Calculated properties

NbRuFe4 (F-43m)
functional: MACE-MPA-0 (machine-learned potential)
remark: without LO-TO splitting
ω_max(Γ): 249 cm^-1

Ba2InRh3O8 (R3m)
functional: SevenNet-l3i5 (machine-learned potential)
C11: 148.5 GPa
C12: 95.36 GPa
C13: 50.94 GPa
C33: 153.1 GPa
C44: -2.45 GPa
ω_max(Γ) of the simulation cell: 531.0 cm^-1

InAl2N3 (P3m1), (10-10) in-plane biaxial strain of +0.75%
functional: PBEsol
strain energy per atom: 1.422 meV atom⁻¹
⟨σ_∥⟩ (tension positive): 2.505 GPa

Ta2CO (P-3m1)
functional: PBEsol
resistivity ρ at 300 K: 49.9 uOhm cm

BaSr2CaO4 (Cmmm), (001) in-plane biaxial strain of -1.6%
functional: HSE06+BSE
refractive index at 589 nm including excitonic effects: 2.100

CaGaAlSe2S2 (P21), (010) in-plane biaxial strain of +1.6%
functional: r²SCAN
strain component in the direction normal to (010): -0.697 %

B5N3PAs (Imm2)
functional: mBEEF
volume: 8.3 Å³/atom

MgCu2Zn2O5 (R3m)
functional: HSE06
volume: 11.7 Å³/atom

V4GaSi (P4/mmm)
functional: HSE06
D(E) averaged from about 0.2 eV below to about 0.2 eV above E_F: 0.389 states/eV per atom
polycrystalline shear modulus in the Voigt-Reuss-Hill approximation: 95.03 GPa
VRH-averaged elastic modulus E: 245.3 GPa
C11: 289.5 GPa
C12: 175.4 GPa
C13: 122.0 GPa

SrCaCuGa (Amm2), same cell size and shape as SrCaPdGa
functional: HISS
calculated E_gap: 0.00 eV

Ag5Sn (P-62m), (0001) in-plane biaxial strain of -2%
functional: HSE06
volume: 18.1 Å³/atom

Pb6S3Se2Te (C2/m)
functional: PBEsol
remark: doubtful: the gap is so narrow that the bands may be inverted
m_e*: 0.11 m0

RbMgInF4 (I4mm)
functional: rev-vdW-DF2
orientationally averaged effective hole mass (harmonic average): 1.086 m0

Y4InGaN6 (P2/m)
functional: PBEsol
enthalpy of formation: -1.18 eV per atom

AgZn2AlTe4 (I-42m)
functional: r²SCAN
cell length a: 6.231 Å
cell length c: 12.21 Å
density ρ: 5.435 g/cm3
mean nearest-neighbor separation: 2.656 Å

half-Heusler magnesium silver antimonide
functional: r²SCAN
volume: 22.9 Å³/atom
experiment: MgAgSb (I-4c2): volume 22.27 Å³/atom (diffraction)

CsRbNa2Ti2O6 (Amm2), ε_[100] = +3.6%, uniaxial
functional: r²SCAN
maximum first-shell Cs–neighbour separation r_max: 3.746 Å
average Poisson strain: -0.791 %

Sc6Ga2O (Fm-3m), on the lattice of Sc6Al2O
functional: HSEsol
calculated E_gap: 0.00 eV

Ba3NP (P63/mmc)
functional: PBEsol
min. optical phonon freq. at Γ (imag. as negative): -35.73 cm^-1

LaCu2BiO2Se2 (P4mm), (100) in-plane biaxial strain of +1%
functional: r2SCAN+D3(BJ)
strain energy per atom: 1.666 meV atom⁻¹
⟨σ_∥⟩ (tension positive): 1.518 GPa

Ba4SeTe3 (Pmmm)
functional: LDA
enthalpy of formation: -1.84 eV per atom

Ag2CdGeTe2Se2 (C2), (100) in-plane biaxial strain of -1.5%
functional: PBEsol
min. optical phonon freq. at Γ (imag. as negative): 26.78 cm^-1

NbTaMo4 (Cmmm), +3% shear strain between [100] and [001]
functional: PBEsol
D(E) averaged from about 0.2 eV below to about 0.2 eV above E_F: 0.447 states/eV per atom
strain energy per atom: 6.796 meV atom⁻¹
shearing stress (τ): 4.488 GPa

LaYO4 (P1), (010) in-plane biaxial strain of +3%
functional: PBEsol0
calculated direct band gap: 5.509 eV
strain energy per atom: 14.45 meV atom⁻¹
⟨σ_∥⟩ (tension positive): 5.354 GPa